Calculated properties

KFeCl4 (Ama2)
functional: GGA-PBE
largest atomic moment: 3.63 μB
magnetisation: 0.00 T
lead of parallel spins over the best other order: -0.5 meV per magnetic atom

orthorhombic HoRhGa2 (Cmcm, no. 63)
functional: GGA-PBE
remark: 4f moments left out
magnetic moment: 0.00 μB/atom

hexagonal BaAgAs (P6_3/mmc, no. 194)
functional: GGA-PBE
calculated band gap: 0.00 eV

cubic Ra2LuNbO6 (Fm-3m, no. 225)
functional: r²SCAN
electronic permittivity: 4.58
lowest optical vibration at Γ: 90 cm⁻¹
highest vibration at Γ, with the longitudinal shift: 771 cm⁻¹

rhombohedral KLaSe2 (R-3m, no. 166)
functional: r²SCAN+rVV10
calculated band gap: 2.58 eV

NaTlS2 (I4/mcm), element: Na
functional: PBEsol, harmonic
lowest optical phonon at Γ (negative if imaginary) by PBEsol: 29 cm⁻¹
highest phonon at Γ without the LO shift by PBEsol: 309 cm⁻¹
lowest phonon among the waves that double the cell (negative if imaginary) by PBEsol: 25 cm⁻¹
most imaginary phonon (negative, or 0 if there is none) by PBEsol: 0 cm⁻¹
top of the phonon spectrum by PBEsol: 309 cm⁻¹
mean phonon frequency by PBEsol: 142 cm⁻¹

tetragonal Cd4Ga3Al5S16 (I-4, no. 82)
functional: r²SCANh
calculated least direct gap: 3.74 eV
density: 3.42 g/cm³
energy above competing phases: 1 meV/atom

Ac2MgSb4 (Pccm)
functional: r²SCAN+rVV10
volume: 32.7 Å³/atom

monoclinic Mn2I3F (C2, no. 5)
functional: r²SCAN+U+rVV10
volume: 31.0 Å³/atom

orthorhombic SrU2O6 (Immm, no. 71)
functional: r²SCAN
remark: the magnetic order is undecided
magnetic moment: 0.00 μB/atom

tetragonal CsAgHfF6 (P4/nmm, no. 129)
functional: r²SCAN
volume: 20.2 Å³/atom

BaBiO2I (Cmcm)
functional: r²SCANh
formation energy: -2.02 eV/atom

tetragonal RbTiF4 (P4/mmm, no. 123)
functional: r²SCAN+U
density: 3.38 g/cm³
energy above competing phases: 32 meV/atom

orthorhombic RbPbCl3 (rubidium lead trichloride) (Pmc2_1, no. 26)
functional: the learned potential PET-MAD, at its own relaxed structure and not DFT's
volume in a learned potential, at its own relaxed structure: 30.72 Å³ per atom
formation energy in a learned potential, at its own relaxed structures: -1.726 eV per atom
energy above rivals in a learned potential, at its own relaxed structures: 42 meV per atom

tetragonal SrFe2S4 (I422, no. 97), transition: Néel
functional: r²SCAN fit to orders
Curie-Weiss temperature by the fit to orders: -2512 K
magnon bandwidth by the fit to orders: 294 meV
magnon speed by the fit to orders: 125.3 km/s

hexagonal BiTeCl (bismuth tellurochloride) (P6_3mc, no. 186)
functional: HSE
calculated least direct gap: 1.84 eV
calculated band gap with spin-orbit coupling: 0.81 eV
observed: band gap = 0.77 eV (an absorption edge that doping may raise slightly, at 5 K, by infrared transmission, on thin flakes)